According to r2SCAN, MoO$_{5}$P (P4/n) has a largest spin moment on one atom of 0.868 μB. At the LDA level, a (0 0 1)-oriented surface of MoP$_{4}$ (C2/c) (11.0 Å slab) (remark: doubtful: it includes the strain energy of another functional's geometry) shows a surface energy of 1.31 J/m². According to PBE, shandite-type Ni3Sn2S2 (R-3m) (remark: doubtful: it includes the strain energy of another functional's geometry) has a formation energy of -0.36 eV per atom. At the PBE level, a (0 0 1)-oriented surface of osbornite (NTi) (6.4 Å slab) shows a surface energy of 1.22 J/m². According to PBE, the (110) surface of B2 RuTi (Pm-3m) (10.9 Å film) has a work function of 4.46 eV. At the PET-OMat-S (machine-learned potential) level, AlAs$_{2}$GaIn$_{4}$P$_{4}$ (C222) shows a formation energy of -0.30 eV per atom. According to PET-MAD-S 1.6 (machine-learned potential), a (1 1 1)-oriented surface of cubic F$_{2}$Sr (Fm$\bar{3}$m) (13.3 Å slab) has a surface energy of 0.45 J/m². When it is measured, the surface energy is 0.42 J/m² (single crystal, (111) face, cleavage). At the MACE-MPA-0 (machine-learned potential) level, LaFeO3 (R-3c) shows a volume of 12.5 Å³ per atom. As measured, LaFeO3 (Pnma) has a volume of 12.10 Å³/atom (50 K, diffraction). According to vdW-DF-cx, a sheet of Sb$_{2}$Te$_{3}$ (R$\bar{3}$m) (2 layers thick) has a calculated smallest direct gap of 0.473 eV. At the rev-vdW-DF2 level, a sheet of S$_{3}$Se$_{2}$TeW$_{3}$ (Cm) (1-layer slab) (remark: doubtful) shows an ionization potential of 6.04 eV. At the SevenNet-0 (machine-learned potential) level, Ge$_{3}$Si$_{5}$ (P$\bar{4}$3m) shows a volume of 21.5 Å³ per atom. According to PBEsol, the In$_{Sn}$ defect (site 2 of 2) in Ag$_{3}$Cu$_{3}$Sn$_{2}$ (Pm) (12.5% In doping) has a density of states within about 0.4 eV of the Fermi level of 0.253 states/eV per atom. According to PBE+D3(BJ), a sheet of Al2PCl (Pmn21) (1 layer) has a cleavage energy of 0.15 J/m². According to HSE06@PBE, a (0 1 0)-oriented surface of Mg$_{3}$SSe$_{2}$ (Cmc2$_{1}$) (10.8 Å slab) has a calculated smallest direct gap of 3.728 eV. At the PBEsol level, a (11$\bar{2}$0)-oriented surface of AlInN$_{2}$ (P3m1) (8.3 Å slab) shows a surface energy of 1.51 J/m². At the PBE level, Ta substituting for W in CrWN2 (Pmm2) (25% Ta) shows a density of states within about 0.4 eV of the Fermi level of 0.591 states/eV per atom. According to r²SCAN+SOC, PbSn$_{4}$ (I$\bar{4}$m2) (remark: doubtful) has a density of states within about 0.2 eV of the Fermi level of 0.093 states/eV per atom. According to PBE, a (1 1 0)-oriented surface of NbP (I4$_{1}$md) (5.9 Å slab) (remark: doubtful: it includes the strain energy of another functional's geometry) has a surface energy of 2.13 J/m². According to r2SCAN, N substituting for O (site 3 of 4) in LaScSi2O7 (C2) (4.76% N) has a calculated widest gap near the Fermi level of 2.577 eV and a calculated gap between filled and empty levels of 1.871 eV. At the LDA level, a sheet of Se$_{2}$Te$_{2}$TiW shows a density of states within about 0.4 eV of the Fermi level of 0.612 states/eV per atom. According to PBE, K (Im-3m) has a volume of 72.1 Å³ per atom. When it is measured, the volume is 75.62 Å³/atom (diffraction). According to LDA, NbS$_{2}$Se$_{2}$W (P$\bar{6}$m2) has a density of states within about 0.4 eV of the Fermi level of 0.403 states/eV per atom. According to LDA, a (1 1 0)-oriented surface of L10 FeNi (P4/mmm) (8.7 Å slab) has a density of states within about 0.2 eV of the Fermi level of 0.939 states/eV per atom, a spin polarisation near the Fermi level of -39.10 % and a largest spin moment on one atom of 2.849 μB. According to WC, a (0 0 1)-oriented surface of Fe$_{2}$Si (I4/mmm) (13.2 Å slab) has a work function of 4.64 eV.